{"formula": "Hf5ZrN6O3", "sg": "Cm", "xc": "DFT-PBEsol", "volume [Å³ per atom]": 11.7}
{"formula": "Sr2TiZrO6", "sg": "P4/mmm", "xc": "DFT-PBEsol", "volume [Å³ per atom]": 13.0}
{"formula": "NiRuAl2", "sg": "P4/mmm", "xc": "DFT-r2SCAN", "volume [Å³ per atom]": 12.5}
{"formula": "chalcopyrite CuInSe2", "xc": "PET-OMat-S (machine-learned potential)", "volume [Å³ per atom]": 25.4, "experiment": "volume = 24.26 Å³/atom (diffraction)"}
{"formula": "BaSrS3", "sg": "I41md", "xc": "PET-OMat-S+D3(BJ) (machine-learned potential)", "volume [Å³ per atom]": 27.1}
{"formula": "NiAs-type CrSb", "xc": "DFT-PBE", "volume [Å³ per atom]": 20.5, "experiment": "volume = 19.88 Å³/atom (diffraction)"}
{"formula": "TaNbC2", "sg": "C2/m", "xc": "DFT-PBEsol", "volume [Å³ per atom]": 11.0}
{"formula": "FeB-type TiSi", "xc": "DFT-PBE", "volume [Å³ per atom]": 14.9}
{"formula": "K4HgP2", "sg": "R-3m", "xc": "DFT-PBEsol", "volume [Å³ per atom]": 34.9, "experiment": "volume = 35.78 Å³/atom (diffraction)"}
{"formula": "In2GaAl3P3As3", "sg": "Cm", "xc": "DFT-PBEsol", "volume [Å³ per atom]": 23.1}
{"formula": "Sn3Si2", "sg": "Cm", "xc": "DFT-PBEsol", "volume [Å³ per atom]": 28.4}
{"formula": "SrPb3", "sg": "Pm-3m", "xc": "DFT-r2SCAN", "volume [Å³ per atom]": 31.4, "experiment": "SrPb3 (P4/mmm): volume = 30.84 Å³/atom (diffraction)"}
{"formula": "PtNiSi2", "sg": "P4mm", "xc": "DFT-PBE", "volume [Å³ per atom]": 13.4}
{"formula": "In2Ga6P6AsSb", "sg": "Cm", "xc": "AM05", "volume [Å³ per atom]": 23.2}
{"formula": "Co2GeSi", "sg": "P21", "xc": "PET-OMat-S (machine-learned potential)", "volume [Å³ per atom]": 11.7}
{"formula": "Sn3CSi8", "sg": "Cm", "xc": "PET-OMAD-S (machine-learned potential)", "volume [Å³ per atom]": 21.0}